BaGa5 (P6/mmm) by r²SCAN → cell volume per atom 22.4 A^3/atom
ordered Ba0.5Sr0.5ZnSn (P-3m1) by PBEsol → cell volume per atom 28.7 A^3/atom
ZrSn3O8 (I-42m) by MACE-MPA-0 (machine-learned potential) → cell volume per atom 11.9 A^3/atom
In3Se (C2/m) by PBEsol → cell volume per atom 25.8 A^3/atom
Fe3Co4 (Fmmm) by PBEsol → cell volume per atom 10.8 A^3/atom
Y3MgZnGa (Cm) by PBEsol → cell volume per atom 23.1 A^3/atom
Al2B4As3PSb2 (Cm) by PBEsol → cell volume per atom 17.7 A^3/atom
CsKCd2Sb2 (P-3m1) by PBEsol → cell volume per atom 36.3 A^3/atom
Zr3PdZn2 (P4/mmm) by r²SCAN → cell volume per atom 18.4 A^3/atom
AgNbO3 (Pm-3m) by SevenNet-l3i5 (machine-learned potential) → cell volume per atom 13.0 A^3/atom; vs measured: AgNbO3 (Pbcm): volume 12.15 Å³/atom (292 K, diffraction)
Cs4RhO4 (C2/m) by r²SCAN+D3(BJ)-ATM → cell volume per atom 24.1 A^3/atom
IrRh2NiAl4 (R-3m) by PBEsol → cell volume per atom 12.9 A^3/atom
TiSi2C3 (P3m1) by r²SCAN+rVV10 → cell volume per atom 11.2 A^3/atom
In2TiZnN (P4/mmm) by BEEF-vdW → cell volume per atom 19.5 A^3/atom
SrZnO2 (Cmcm) by r²SCAN → cell volume per atom 13.8 A^3/atom; vs measured: SrZnO2 (Pnma): volume 13.90 Å³/atom (diffraction)
B3N2As (I-4m2) by PBEsol → cell volume per atom 8.1 A^3/atom